Simulation summary

Compound & Symmetry & System & Functional & Remark & Result & experimental value \\
\hline
NaP5 & Pnma & - & HSE06 & - & calculated band gap 2.05 eV & - \\
NdPdI & P-3m1 & - & r2SCAN+rVV10 & - & formation energy -1.18 eV per atom & - \\
ordered RbTe0.5S0.5 & Pnma & - & strained cells' levels (r2SCAN, without spin-orbit coupling) & - & holes' deformation potential 1.3 eV & - \\
M6C-type W3Fe3C & - & - & r2SCAN & - & volume 12.4 Å³ per atom & - \\
Cd4BeIn2Te8 & I-4m2 & temperature: 300, bands: hse06, carriers: electrons, doping: 19 & AMSET without the carriers' screening of phonons (r2SCAN's bands fitted to HSE06's, with spin-orbit coupling) & - & Seebeck coefficient with 10¹⁹ electrons per cm³ at 300 K by AMSET -163 μV/K; peak power factor with electrons at 300 K by AMSET 6.2 μW/(cm K²); peak power factor with electrons at 300 K by AMSET along the best axis 6.8 μW/(cm K²); ratio of the best axis's peak power factor with electrons at 300 K by AMSET to the worst axis's at that doping 1.4; peak figure of merit with electrons at 300 K for an assumed lattice 0.16 & - \\
Cu2CoSiO5 & C2/m & - & r2SCAN+U & - & free path beyond which half of the heat is carried at 300 K by the Boltzmann equation in r2SCAN+U 63.0 nm; share of the heat-carrying phonons' scattering that is by four-phonon collisions at 300 K by the Boltzmann equation in r2SCAN+U 12.0 % & - \\
Li3ZnAl2 (110) & P21/m & - & r2SCAN & - & work function 3.02 eV & - \\
GaAl3O6 & P-1 & - & HSE06 & - & calculated least direct gap 5.98 eV; calculated band gap with spin-orbit coupling 5.81 eV & GaAl3O6 (alloy, R-3c): band gap = 7.88 eV (film, XPS energy-loss onset) \\
MAB phase manganese aluminum boride & - & - & r2SCAN+DMFT at 600 K with a fixed double counting, paramagnetic, with an assumed rate for phonons & with mostly assumed scattering & resistivity at 600 K by DMFT 150 μΩ cm & - \\
AgCuHgGeTe4 & I-4 & - & HSE06 & - & magnetic moment 0.00 μB per atom & - \\
Ti4Cd3 & I4/mmm & - & r2SCAN, from the Fermi surface & - & mean plasma frequency 3.79 eV & - \\
calcium ferrite-type MgAl2O4 & Pnma & - & DD-r2SCANH & - & excess of the least direct gap over the band gap by DD-r2SCANH 0.00 eV & - \\